Calculated properties

MACE-MPA-0 (machine-learned potential) run on O2Si (I4_1/amd, No. 141) finished: volume = 9 Å³ per atom [experiment: O2Si (P3221): volume 12.54 Å³/atom (diffraction)]